First-principles data

| Crystal | Space group | System | Method | Remark | Result | expt. |
|---|---|---|---|---|---|---|
| ZnPb3S3Se | R3m, rhombohedral | - | HISS | doubtful: it relaxed to a cell whose proportions differ from the given one's by over 8% | calculated minimum vertical band gap 1.393 eV | - |
| ordered Mg0.2Cd0.4Hg0.4Se | I-4m2, tetragonal | -3.6% uniaxial strain parallel to [110] | r2SCAN | - | calculated minimum vertical band gap 0.419 eV | - |
| Sr2ZnS2F2 | P-4m2, tetragonal | - | HSE06 | - | calculated minimum vertical band gap 3.735 eV | - |
| Li2ZrF6 | P-31m | - | LDA | - | calculated minimum vertical band gap 6.792 eV | - |
| Al6PAs3Sb2 | P3m1, trigonal | - | HISS | - | calculated minimum vertical band gap 1.503 eV | - |
| MgHgSi2As4 | I-4 | - | HSE06 | - | calculated minimum vertical band gap 1.503 eV | - |
| Ga3AlPAs3 | Pmm2 | +1.5% biaxial strain in the (001) plane | DD-r2SCANH | - | calculated minimum vertical band gap 1.773 eV | - |
| Al5P2AsBi2 | C2, monoclinic | - | PBE0 | - | calculated minimum vertical band gap 2.433 eV | - |
| CuSbTe2 | Pnma | - | HSE06 | - | calculated minimum vertical band gap 1.023 eV; orientationally averaged effective hole mass (harmonic average) 0.765 m_0 | - |
| CaO2 | C2/c | -4.5% biaxial strain in the (001) plane, other dimensions held | HSE06 | - | calculated minimum vertical band gap 5.326 eV | - |
| CdSiAs2 | I-42d | on the lattice of ZnSiAs2 | DD-r2SCANH | - | calculated minimum vertical band gap 1.929 eV | unstrained CdSiAs2 (chalcopyrite, I-42d): band gap = 1.6 eV (298 K) |
| ordered Mg1.5Zn0.5GeO4 | P-3m1, trigonal | keeping the Mg3ZnSi2O8 lattice | r2SCAN | - | calculated minimum vertical band gap 4.110 eV | - |
| IrPTe | Pmn21, orthorhombic | - | LDA | - | calculated minimum vertical band gap 1.123 eV | - |
| MgO2 | Cmcm | - | LDA | - | calculated minimum vertical band gap 2.520 eV | MgO2 (Pa-3): optical gap = 4.41 eV (nanostructure, UV-Vis absorption) |
| Sr2Hf3O8 | C2/m, monoclinic | at p = 4.5 GPa | HSE06 | - | calculated minimum vertical band gap 6.204 eV | - |
| KIrS2 | R3m, rhombohedral | - | LDA | - | calculated minimum vertical band gap 1.259 eV | - |
| Sr3S2Se | P-3m1, trigonal | keeping the Ba3S2Se lattice | WC | - | calculated minimum vertical band gap 2.436 eV | - |
| Al2Ge2O7 | C2/m | - | HSE06 | - | calculated minimum vertical band gap 5.747 eV | - |
| MgSiAs2 | Pna21, orthorhombic | - | rMS-RPBEl | - | calculated minimum vertical band gap 1.929 eV | MgSiAs2 (I-42d): band gap = 1.83 eV |
| α-Zn2V2O7 | - | +0.75% shear deformation between [010] and [100] | HSE06 | - | calculated minimum vertical band gap 4.146 eV | - |
| BaCu2HfS4 | I222 | - | DD-RSH-CAM | - | calculated minimum vertical band gap 3.169 eV | - |
| ordered Sc0.4In0.2Ga0.4N | C2/m, monoclinic | - | r2SCAN | - | calculated minimum vertical band gap 2.472 eV | - |
| NaLi2AcP2 | P-3m1 | -3% biaxial strain in the (0001) plane | HSE06 | - | calculated minimum vertical band gap 1.688 eV | - |
| CuIn2PSe2 | I-4m2, tetragonal | at p = 2 GPa | evGW0@r2SCAN | - | calculated minimum vertical band gap 0.276 eV | - |